GFN1-xTB (tight binding) gives rock-salt GaAs in Fm-3m an isotropic shear modulus μ (Hill approximation) of 20.76 GPa, a Hill-averaged Young's modulus of 56.53 GPa, an elastic stiffness constant C11 of 113.6 GPa, an elastic stiffness constant C12 of 45.31 GPa, an elastic stiffness constant C44 of 14.70 GPa and a Poisson's ratio from the Hill-averaged bulk and shear moduli of 0.362. When GaAs (F-43m) is measured, the shear modulus is 46.6 GPa, the Young's modulus is 123 GPa and the Poisson's ratio is 0.24.

PBEsol predicts that ordered Cd₀.₇₅Hg₀.₂₅S₀.₂₅Te₀.₇₅ in Pmm2 has an isotropic shear modulus μ (Hill approximation) of 14.18 GPa and a Hill-averaged Young's modulus of 38.46 GPa.

MACE-MPA-0 (machine-learned potential) gives Ti₄CdAlC₂ (titanium cadmium aluminum carbide) in P-6m2 an isotropic shear modulus μ (Hill approximation) of 70.83 GPa, a Hill-averaged Young's modulus of 178.4 GPa, an elastic stiffness constant C11 of 239.9 GPa, an elastic stiffness constant C12 of 94.35 GPa, an elastic stiffness constant C13 of 61.60 GPa and an elastic stiffness constant C33 of 205.7 GPa.

MACE-MPA-0 (machine-learned potential) gives InAlSe₃ (indium aluminum selenide) in R32 an isotropic shear modulus μ (Hill approximation) of 18.62 GPa, a Hill-averaged Young's modulus of 50.74 GPa, an elastic stiffness constant C11 of 93.43 GPa, an elastic stiffness constant C12 of 58.32 GPa, an elastic stiffness constant C13 of 38.41 GPa and an elastic stiffness constant C33 of 97.11 GPa.

MACE-MPA-0 (machine-learned potential) predicts that ordered InAl₀.₅Ga₀.₅S₃ in R3 has an isotropic shear modulus μ (Hill approximation) of 24.78 GPa, a Hill-averaged Young's modulus of 67.35 GPa, an elastic stiffness constant C11 of 124.7 GPa, an elastic stiffness constant C12 of 73.21 GPa, an elastic stiffness constant C13 of 49.12 GPa and an elastic stiffness constant C33 of 126.2 GPa.

PET-OMAD-S (machine-learned potential) gives Ru₄PbSi₃ (ruthenium lead silicide) in R3 an isotropic shear modulus μ (Hill approximation) of 75.95 GPa, a Hill-averaged Young's modulus of 199.7 GPa, an elastic stiffness constant C11 of 297.8 GPa, an elastic stiffness constant C12 of 134.4 GPa, an elastic stiffness constant C13 of 122.2 GPa and an elastic stiffness constant C33 of 266.7 GPa.

PET-OMat-S (machine-learned potential) predicts that KGdMo₂O₆ (potassium gadolinium molybdenum oxide) in P4/mmm has an isotropic shear modulus μ (Hill approximation) of 51.23 GPa, a Hill-averaged Young's modulus of 138.7 GPa, an elastic stiffness constant C11 of 201.3 GPa, an elastic stiffness constant C12 of 160.6 GPa, an elastic stiffness constant C13 of 90.83 GPa and an elastic stiffness constant C33 of 344.7 GPa.

SevenNet-0 (machine-learned potential) gives geikielite (magnesium titanium trioxide) an isotropic shear modulus μ (Hill approximation) of 74.98 GPa, a Hill-averaged Young's modulus of 194.4 GPa, an elastic stiffness constant C11 of 285.4 GPa, an elastic stiffness constant C12 of 130.0 GPa, an elastic stiffness constant C13 of 90.86 GPa and an elastic stiffness constant C33 of 246.9 GPa.